Simulation summary

Within PET-OMAD-S (machine-learned potential), trigonal Mg₃Hg₃Se₅Te (space group P3m1, No. 156) is found to have a lowest optical phonon at the zone centre (negative if imaginary) of 14.19 cm⁻¹.

InGa2P3 (space group I-4m2) (at 2 GPa) was studied in GAM (remark: without LO-TO splitting), where its highest zone-center phonon equals 366 cm-1.

In the lab, AgCNS (C2/c) shows a volume of 17.71 Å³/atom (diffraction). Within DFT-LDA, monoclinic AgCNS (space group C2/c, No. 15) (remark: doubtful: it relaxed to a cell whose proportions differ from the given one's by over 8%) is found to have a volume of 15.6 Å³/atom.

AlB2P2As (space group Imm2) (-0.5% biaxial strain in the (100) plane) was studied in GGA-PBEsol (remark: without LO-TO splitting), where its highest zone-center phonon equals 709 cm-1.

BeSnGe2P4 (space group I-4) was studied in r2SCAN+D3(BJ), where its density of states within about 0.2 eV of the Fermi level equals 0.468 states/eV per atom.

rhombohedral Ag₃ScCl₆ (space group R3̄, No. 148) was studied in GGA-PBEsol, where its formation energy equals -1.12 eV/atom.

Within HSE, hexagonal HfNi₆Ge (space group P6̄m2, No. 187) is found to have a density of states within about 0.2 eV of the Fermi level of 0.277 states/eV per atom.

hexagonal La₂Se₂HF (space group P6̄m2, No. 187) was studied in DFT-LDA, where its mean electronic relative permittivity equals 7.300, its long-wavelength refractive index (mean over directions) equals 2.702 and its birefringence (extraordinary less ordinary index) equals 0.023.

Within HSE, rhombohedral Mg₂Cd₃Se₃Te₂ (space group R3m, No. 160) is found to have a lattice constant a of 4.423 Å, a lattice constant c of 54.02 Å, a density of 4.779 g/cm³, a mean distance to the nearest neighbour of 2.662 Å, a shortest distance from Te to its first shell of neighbours of 2.751 Å and a longest distance from Te to its first shell of neighbours of 2.831 Å.

tetragonal Nb₂W (space group I4/mmm, No. 139) was studied in MACE-MPA-0 (machine-learned potential), where its volume equals 17.4 Å³/atom.

cubic BaSrAgBi (space group F4̄3m, No. 216) was studied in GGA-PBEsol (remark: without LO-TO splitting), where its highest zone-center phonon equals 100 cm-1.

Within HSE, Rb2I2BrCl (space group Cm) (+3.38% shear strain between [001] and [010]) is found to have a calculated smallest direct gap of 3.013 eV.

rhombohedral Li₄BaSb₂ (space group R3̄m, No. 166) was studied in r²SCAN, where its formation energy equals -0.94 eV/atom.

When unstrained Ba2WO5 (Pnma) is measured, the band gap is 3.9 eV (powder, UV-vis diffuse reflectance). Within DSH, orthorhombic Ba₂WO₅ (space group Pnma, No. 62) (ε_[001] = +1%, uniaxial) is found to have a calculated band gap of 5.51 eV.

Within GGA-PBEsol, tetragonal Cu₂AlGaTe₄ (space group I4̄, No. 82) is found to have a lowest optical phonon at the zone centre (negative if imaginary) of 56.62 cm⁻¹.

hexagonal SrCuGe (space group P6₃/mmc, No. 194) ((112̄0) biaxial strain, ε = +0.8%) was studied in HSE (remark: without LO-TO splitting), where its highest zone-center phonon equals 215 cm-1.

Within rVV10, trigonal Sn₂TiS₃Se₃ (space group P3m1, No. 156) (remark: without LO-TO splitting) is found to have a highest zone-center phonon of 314 cm-1.

Within AM05, tetragonal Ta₄Nb₄NiPd₃ (space group I4mm, No. 107) (at a pressure of 6 GPa) is found to have a volume of 15.8 Å³/atom.

Experiment gives Zr2Ni (I4/mcm) a volume of 18.32 Å³/atom (diffraction). Within MACE-MPA-0 (machine-learned potential), C16 Zr₂Ni (space group I4/mcm, No. 140) is found to have a volume of 18.7 Å³/atom.

rhombohedral Zr₂VAl₃ (space group R3̄m, No. 166) (ε_[0001] = +1.2%, uniaxial) was studied in HSE12s, where its magnetic moment equals 0.31 μB/atom.

In the lab, HgTe (F-43m) shows a volume of 33.50 Å³/atom (diffraction). HgTe (space group P3221) was studied in optB88-vdW, where its volume equals 33.1 Å³/atom.

Measurements on La2S3 (cubic, I-43d) find a density of 4.9 g/cm³ (298 K). monoclinic La₂S₃ (space group C2/m, No. 12) was studied in r²SCAN, where its density equals 3.926 g/cm³, its mean distance to the nearest neighbour equals 2.860 Å, its lattice constant a equals 7.381 Å, its lattice constant b equals 12.73 Å, its lattice constant c equals 7.147 Å and its β of the conventional cell equals 109.5 °.

TiRu2RhAl2 (space group Cmmm) (+1.2% uniaxial strain along [010]) was studied in r2SCAN+SOC, where its volume equals 13.7 Å³/atom.

orthorhombic InGaMgO₄ (space group Imma, No. 74) was studied in GGA-PBEsol, where its electron effective mass equals 0.26 m_e.

Within GGA-PBEsol, WMoPtAl9 (space group P312) is found to have a lowest optical phonon at the zone centre (negative if imaginary) of 86.69 cm⁻¹.

orthorhombic InGa₂N₃ (space group Imm2, No. 44) ((100) biaxial strain, ε = -1%) was studied in GGA-PBEsol, where its energy relative to the unstrained cell equals 3.150 meV/atom and its mean in-plane stress, positive in tension equals -3.581 GPa.

In the lab, NbNO (P21/c) shows a band gap of 2.1 eV (film). NbNO (space group C2/m) was studied in HSE, where its calculated band gap equals 2.68 eV.

Within SCAN, cubic SrPbFeTaO₆ (space group F4̄3m, No. 216) (remark: not the ground state) is found to have a volume of 12.6 Å³/atom.

tetragonal WRu₂Zn (space group P4/mmm, No. 123) was studied in PET-OMat-S (machine-learned potential) (remark: without LO-TO splitting), where its highest zone-center phonon equals 209 cm-1.

Within PET-OMAD-S (machine-learned potential), rhombohedral KIrS₂ (space group R3m, No. 160) is found to have a shear modulus (Hill average) of 38.58 GPa, a Young's modulus (Hill average) of 98.67 GPa, an elastic constant C11 of 159.6 GPa, an elastic constant C12 of 60.65 GPa, an elastic constant C13 of 39.86 GPa and an elastic constant C33 of 96.72 GPa.

Within r²SCAN, rhombohedral Zn₃Al₂O₆ (space group R3m, No. 160) is found to have a density of 5.003 g/cm³, a mean distance to the nearest neighbour of 1.920 Å, a lattice constant a of 3.100 Å, a lattice constant c of 41.40 Å and a mean distance from the Al site to its first shell of neighbours of 1.932 Å.

Within r2SCAN0+SOC, orthorhombic Ga₄AlSb₃As₂ (space group Imm2, No. 44) is found to have a calculated band gap of 1.54 eV.